First-principles data

r2SCAN+rVV10 predicts that Ge2MoSiO6 (space group R3) has a calculated band gap of 0.00 eV.
rev-vdW-DF2 predicts that 3R-tungsten(IV) sulfide (+3% biaxial strain in the (0001) plane) has an average volume per atom of 18.8 Å3/atom. Measurements on unstrained WS2 (R3m) find a volume of 17.74 Å³/atom (diffraction).
optB88-vdW predicts that Nb (space group Fddd) (at 6 GPa) has an average volume per atom of 17.8 Å3/atom. In experiments on Nb (Im-3m) at ambient pressure, the volume is 18.56 Å³/atom (diffraction).
vdW-DF-C09 predicts that monoclinic GaSBr (space group C2/m) (remark: doubtful) has an electron effective mass of 0.48 mₑ.
HSE06+D3(BJ) predicts that TeBiBr (space group P3m1) has a calculated minimum vertical band gap of 1.594 eV. In experiments on TeBiBr (P3m1), the smallest direct gap is 0.59 eV (absorption edge).
r²SCAN predicts that KSbTe2 (space group C2/c) has a calculated density of 4.229 g/cc, a mean distance to the closest neighbouring atom of 2.979 Å, a lattice parameter a of 9.486 Å, a lattice parameter b of 10.28 Å, a unit-cell edge length c of 7.816 Å and an angle β between the conventional lattice vectors a and c of 121.0 deg.
evGW0@r2SCAN predicts that monoclinic Ba$_{2}$SrPbSe$_{4}$ (barium strontium lead selenide) (space group P2/m) (+0.75% biaxial strain in the (001) plane) has a calculated minimum vertical band gap of 3.228 eV.
N12-SX gives monoclinic Rb$_{4}$HIBr$_{2}$ (space group P2/m) (remark: doubtful) a hole conductivity effective mass (directional harmonic mean) of 6.543 mₑ.
HSE predicts that CrB4 (space group Immm) (-0.8% uniaxial strain along [100]) has an average volume per atom of 7.2 Å3/atom. In experiments on unstrained CrB4 (Immm), the volume is 7.48 Å³/atom (293 K, diffraction).
r²SCAN predicts that hexagonal RbSrCO$_{3}$F (space group P$\bar{6}$m2) (on the lattice of KSrCO3F) has a mean distance to the closest neighbouring atom of 1.831 Å and a mean distance between the rubidium site and the 9 closest atoms of 2.964 Å.
DFT-LDA gives orthorhombic MgSn$_{2}$BiAs (magnesium tin bismuth arsenide) (space group Cmc2$_{1}$) (remark: doubtful: it includes the strain energy of another functional's geometry) an alloy formation enthalpy from the Cmc21 parent compounds MgSn$_{2}$As$_{2}$ and MgSn$_{2}$Bi$_{2}$ of 17.94 meV/atom.
r²SCAN gives orthorhombic Ba$_{2}$Pt$_{2}$RhAuB$_{4}$ (space group C222) a DOS within ~0.2 eV of E$_{F}$ of 0.309 states/eV per atom.
GGA-PBEsol gives cubic intermetallic CuPt$_{3}$Cd$_{8}$ (space group Pm$\bar{3}$m) a bulk modulus B$_{0}$ of 88 GPa.
r2SCAN+D3(BJ) gives rhombohedral Na$_{3}$WO$_{3}$F$_{3}$ (space group R3) an E$_{f}$ of -2.74 eV per atom.
DFT-LDA predicts that tetragonal BSi$_{2}$P (space group I$\bar{4}$2d) (+2.4% uniaxial strain along [100]) has a strain energy per atom of 5.058 meV/atom and a uniaxial stress σ (positive in tension) of 4.633 GPa.
r²SCAN gives tetragonal intermetallic CaCu$_{2}$In (space group P4/mmm) an E$_{f}$ of 0.00 eV per atom.
GGA-PBEsol gives triclinic AlPTeSe$_{3}$ (space group P1) a hole conductivity effective mass (directional harmonic mean) of 0.723 mₑ, a Hill shear modulus of 12.13 GPa, a VRH-averaged elastic modulus E of 30.47 GPa, a VRH Poisson's ratio of 0.256 and a polycrystalline longitudinal sound velocity of 2.923 km/s.
vdW-DF-cx gives PbZnS2 (space group Pmn21) (at 4 GPa) a calculated minimum vertical band gap of 1.469 eV.
GGA-PBEsol gives monoclinic MgBiAsO$_{4}$ (space group Cm) a ⟨ε$_{∞}$⟩ of 4.927 and a zero-frequency electronic refractive index (directional average) of 2.220.
r²SCAN predicts that orthorhombic Cs$_{2}$KMoBr$_{3}$F$_{3}$ (space group Fmm2) (remark: doubtful) has a hole conductivity effective mass (directional harmonic mean) of 6.346 mₑ.
r²SCAN predicts that rhombohedral molybdenum(III) chloride (MoCl$_{3}$) (space group R$\bar{3}$c) (remark: not the ground state; doubtful: two programs disagree under PBEsol) has a net magnetization of 0.75 μB per atom.
PET-MAD-S 1.6 (machine-learned potential) gives orthorhombic intermetallic TaNb$_{3}$Pt (space group Cmmm) a Hill shear modulus of 52.66 GPa, a VRH-averaged elastic modulus E of 141.8 GPa, a highest Γ-point phonon frequency of the simulation cell of 227.3 cm^-1, an alloy formation enthalpy from the Fmmm parent compounds Ta$_{4}$Pt and Nb$_{4}$Pt of -3.128 meV/atom, a VRH Poisson's ratio of 0.347 and a polycrystalline longitudinal sound velocity of 4.247 km/s.
GGA-PBEsol predicts that tetragonal ordered TiMoGe$_{0.5}$Si$_{0.5}$ (space group P4mm) has a frequency of the lowest Γ-point optical mode (negative values denote imaginary frequencies) of 121.1 cm^-1.
GGA-PBEsol gives tetragonal CuInGeS$_{4}$ (space group I$\bar{4}$) (+3% biaxial strain in the (100) plane, other dimensions held) (remark: doubtful) a ⟨ε$_{∞}$⟩ of 7.915 and a zero-frequency electronic refractive index (directional average) of 2.813.
r²SCAN predicts that cubic dicalcium stannide has an average volume per atom of 35.8 Å3/atom.
PET-OMat-S (machine-learned potential) gives tetragonal LaCu$_{2}$GeSi (space group I4mm) a bulk modulus B$_{0}$ of 99 GPa.
PET-MAD-S 1.6 (machine-learned potential) predicts that monoclinic Sr2Ca4TeSeS4 (space group C2) has a bulk modulus B$_{0}$ of 51 GPa.
HSE predicts that rhombohedral La$_{3}$Au$_{3}$SbP$_{2}$H$_{3}$ (space group R3) (remark: without LO-TO splitting) has a highest-frequency Γ mode without LO–TO splitting of 1244 cm^-1.
WC gives tetragonal AgHg$_{2}$AlS$_{4}$ (silver mercury aluminum sulfide) (space group I$\bar{4}$2m) a calculated minimum vertical band gap of 0.688 eV.
PET-OMAD-S (machine-learned potential) predicts that BeLi2Cl4 (space group I-42m) has a Hill shear modulus of 5.99 GPa, a VRH-averaged elastic modulus E of 16.09 GPa, an elastic tensor component C$_{11}$ of 21.50 GPa, an elastic tensor component C$_{12}$ of 11.81 GPa, an elastic tensor component C$_{13}$ of 17.02 GPa and an elastic tensor component C$_{33}$ of 25.05 GPa.
HSE gives orthorhombic yttrium oxide fluoride (YOF) (space group Pnma) a calculated band gap of 7.40 eV. In experiments on YOF (R-3m), the band gap is 7.2 eV (powder).
revTPSS gives trigonal intermetallic ScPd$_{2}$Ga$_{2}$ (space group P$\bar{3}$m1) a DOS within ~0.2 eV of E$_{F}$ of 0.322 states/eV per atom.